Simulation summary

## Cs₂RbCrO₃ in P2₁/c
r2SCAN results
largest spin moment on one atom: 2.770 μB

## SnWS₄, two-dimensional structure
PBE results
work function: 5.9 eV

## ordered Hf₀.₅Zr₀.₅C in R3̄m
r2SCAN results
volume: 13 Å³/atom

## Hg₄TeO₇ in F4̄3m
SevenNet-l3i5 (machine-learned potential) results
elastic constant C11: 79.02 GPa
elastic constant C12: 69.56 GPa
elastic constant C44: -6.35 GPa

## HfGeO₄ in P4̄2₁m
PBEsol results
lowest optical phonon at the zone centre (negative if imaginary): 91.19 cm⁻¹
mean electronic relative permittivity: 4.714
long-wavelength refractive index (mean over directions): 2.171
birefringence (extraordinary less ordinary index): 0.117

## wurtzite BeO in P6₃mc, -0.8% uniaxial strain along [0001]
HSE06@PBE results
calculated smallest direct gap: 9.537 eV
measured: unstrained BeO (wurtzite, P63mc): band gap 10.6 eV

## ordered GeS₀.₇₅Se₁.₂₅ in C2, +1% biaxial strain in the (001) plane
r2SCAN results
calculated smallest direct gap: 2.238 eV

## corundum-type In2O3 in R-3c, +3% shear strain between [1-100] and [0001]
r2SCAN+D3(BJ) results
energy relative to the unstrained cell: 2.376 meV/atom
shear stress: 1.994 GPa

## MgCdSnGeO₆ in R3
r2SCAN results
mean electron effective mass: 0.26 m_e

## Fe₃Cd₉Si in P6₃/mmc
PBE results
volume: 19 Å³/atom

## cubic BaSnO3 in Pm-3m, on the lattice of PbSnO3
PBEsol results
calculated band gap: 0.7 eV
measured: unstrained BaSnO3 (cubic perovskite, Pm-3m): band gap 3.0 eV (indirect, approximate)

## Cd₄S₂SeTe in R3m, +2% biaxial strain in the (0001) plane
Stillinger-Weber (force field) results
volume: 28 Å³/atom